Computed values

r2SCAN run on Pb4S2Se3Sn(010) surface (space group Cm, no. 8), slab thickness = 6.4 Å finished: calculated minimum vertical band gap = 0.850 eV
HSE06 run on Cl6Pb2Pd(001) surface (space group P2_1/c, no. 14), slab thickness = 4.0 Å finished: calculated minimum vertical band gap = 3.268 eV
HISS+SOC run on LiMgCl2Br (space group P21/m), (001) surface, 9.0 Å film finished: calculated minimum vertical band gap = 6.352 eV
PBEsol run on SrZnO2 (space group Pnma), (100) surface, 8.7 Å film (remark: doubtful: the cells may differ in a second way, such as a distortion that only some of them made, so their differences needn't come from the stated change) finished: calculated minimum vertical band gap = 1.269 eV; vs measured: SrZnO2 (Pnma): band gap 3.95 eV (nanostructure, optical absorption edge)
HSE12 run on InAlAsSb (space group Pmn21), (100) surface, 15.1 Å film finished: calculated minimum vertical band gap = 1.857 eV
EV93 run on Ba3Lu2O6(101) surface (space group I4/mmm, no. 139), slab thickness = 8.4 Å finished: calculated minimum vertical band gap = 2.183 eV
HISS+SOC run on CdSnTe4Zn2(100) surface (space group I-4, no. 82), slab thickness = 16.3 Å finished: calculated minimum vertical band gap = 1.515 eV
r2SCAN run on RbScGeCl6 (space group P312), (11-20) surface, 10.0 Å film finished: calculated minimum vertical band gap = 3.496 eV
HSE06+D3(BJ) run on ordered Hf0.75Ti0.25S1.25Se0.75 (space group Cm, no. 8), ultrathin sheet, 1L finished: calculated minimum vertical band gap = 1.284 eV, reciprocal of the direction-averaged inverse hole effective mass = 0.285 m₀
HSE06 run on α-Ga2O3(11-20) surface, slab thickness = 7.5 Å finished: calculated minimum vertical band gap = 3.352 eV; vs measured: bulk Ga2O3 (α (corundum), R-3c): smallest direct gap 5.3 eV
HSE06 run on BeSTe2Zn2 (space group P6_3mc, no. 186) finished: calculated minimum vertical band gap = 1.460 eV, reciprocal of the direction-averaged inverse hole effective mass = 0.319 m₀
HISS run on PtS2Se2Sn (space group Cm, no. 8), ultrathin sheet, number of layers: 4 finished: calculated minimum vertical band gap = 1.208 eV
HSE06@PBE run on pyrite-type MgTe2(110) surface, slab thickness = 7.4 Å finished: calculated minimum vertical band gap = 1.654 eV
HSE06 run on MgZnTe2 (space group Pnma), (100) surface, 11.2 Å film finished: calculated minimum vertical band gap = 2.116 eV
HISS run on Hg2S3Zn (space group Cmc2_1, no. 36) finished: calculated minimum vertical band gap = 1.691 eV
r²SCAN+D3(BJ) run on BaIrO6Sb(11-20) surface (space group P312, no. 149), slab thickness = 5.3 Å finished: calculated minimum vertical band gap = 1.151 eV
HSE06+D3(BJ) run on ordered In0.625Ga0.375Te0.5Se0.5 (space group Cm, no. 8), ultrathin sheet, number of layers: 2 finished: calculated minimum vertical band gap = 1.405 eV
HSEsol run on ordered In0.5Ga0.5Sb(100) surface (space group Pmn2_1, no. 31), slab thickness = 11.1 Å finished: calculated minimum vertical band gap = 1.079 eV; vs measured: bulk In0.5Ga0.5Sb (alloy, F-43m): band gap 0.43 eV
HISS+SOC run on CaZnSbH (space group R-3m), (11-20) surface, 4.3 Å film finished: calculated minimum vertical band gap = 2.629 eV
HISS run on Cd2OS(010) surface (space group Cm, no. 8), slab thickness = 3.9 Å finished: calculated minimum vertical band gap = 3.528 eV
r²SCAN+D3(BJ) run on Br2NbO (space group P-1, no. 2), ultrathin sheet, 1L finished: calculated minimum vertical band gap = 1.316 eV
HSE12s run on KTlCl4 (space group I41/a), (001) surface, 3.8 Å film finished: calculated minimum vertical band gap = 4.785 eV
HSE06 run on CuK2NbSe4(010) surface (space group Fddd, no. 70), slab thickness = 6.7 Å finished: calculated minimum vertical band gap = 2.684 eV
sX-LDA run on hexagonal Br3La(0001) surface, slab thickness = 20.0 Å finished: calculated minimum vertical band gap = 4.273 eV; vs measured: bulk Br3La (P63/m): optical gap 5.4 eV (10 K, synchrotron luminescence excitation spectra)